Q: What does r2SCAN+U give for YCoMnF$_7$ (No. 33)?
A: The computed band gap E$_g$ is 3.7 eV.

Q: What does r2SCAN meta-GGA give for GaSi2 (R-3m)?
A: The computed band gap E$_g$ is 0.0 eV.

Q: What does r2SCAN meta-GGA give for TaNb$_2$C$_3$ (No. 194)?
A: The computed band gap E$_g$ is 0.0 eV.

Q: What does HSE06 hybrid DFT give for MnAl2Te4 (P-3m1)?
A: The computed band gap E$_g$ is 0.9 eV.

Q: What does HSE06 hybrid DFT give for α-AgGaO$_2$?
A: The computed band gap E$_g$ is 2.0 eV.
Measurements on it find an optical gap of 2.4 eV (powder, optical onset).

Task: estimate the HSE06 hybrid DFT result for ScIn3N4 (P63mc).
Answer: computed band gap E$_g$ 2.1 eV

Q: What does r2SCAN0 give for LiF (No. 225)?
A: The computed band gap E$_g$ is 13.3 eV.
In experiments on LiF (Fm-3m), the band gap is 13.7 eV (rock salt, mostly low-temperature values).

Q: What does r2SCAN meta-GGA give for Ni$_9$Sn (No. 65)?
A: The computed band gap E$_g$ is 0.0 eV.

Q: What does r2SCAN meta-GGA give for Mn$_{22}$GaB$_6$ (No. 44)?
A: The computed band gap E$_g$ is 0.0 eV.

Task: estimate the r2SCAN meta-GGA result for ordered Ga$_{0.2}$Al$_{0.8}$N (No. 186).
Answer: computed band gap E$_g$ 4.0 eV

Task: estimate the r2SCAN+rVV10 result for Sc$_3$AsO$_6$ (No. 11).
Answer: computed band gap E$_g$ 3.8 eV

Task: estimate the HSE06 hybrid DFT result for CsNdHgTe3 (Cmcm) (remark: 4f levels left out).
Answer: computed band gap E$_g$ 1.7 eV

Task: estimate the HSE06 hybrid DFT result for Fe$_3$Ga$_5$O$_{12}$ (No. 164).
Answer: computed band gap E$_g$ 3.1 eV

Q: What does r2SCAN+U give for IrV$_2$O$_5$ (No. 31)?
A: The computed band gap E$_g$ is 0.0 eV.

Task: estimate the r2SCAN+rVV10 result for BiGaO$_2$ (No. 1).
Answer: computed band gap E$_g$ 0.0 eV

Q: What does HSE06 hybrid DFT give for La12Cu5AlSi3Te3S25 (P1)?
A: The computed band gap E$_g$ is 2.2 eV.

Q: What does HSE06 hybrid DFT give for Ag2HgZnBr4 (I-42m)?
A: The computed band gap E$_g$ is 1.8 eV.

Task: estimate the r2SCAN+rVV10 result for MnGeS$_3$ (No. 15).
Answer: computed band gap E$_g$ 1.1 eV

Q: What does HSE06 hybrid DFT give for K$_8$SrCaW$_4$ReO$_{20}$(AsO$_4$) (No. 146)?
A: The computed band gap E$_g$ is 4.1 eV.

Q: What does r2SCAN+rVV10 give for BiNb$_2$O$_7$ (No. 194)?
A: The computed band gap E$_g$ is 0.0 eV.

Task: estimate the r2SCAN+rVV10 result for ZrWTe$_4$ (No. 2).
Answer: computed band gap E$_g$ 0.0 eV

Task: estimate the HSE06 hybrid DFT result for Cs$_3$Fe$_2$GaO$_6$ (No. 4).
Answer: computed band gap E$_g$ 4.7 eV

Q: What does HSE06 hybrid DFT give for KFe2S3 (Cmcm)?
A: The computed band gap E$_g$ is 2.4 eV.

Q: What does HSE06 hybrid DFT give for CuRh$_2$O$_4$ (No. 141)?
A: The computed band gap E$_g$ is 1.5 eV.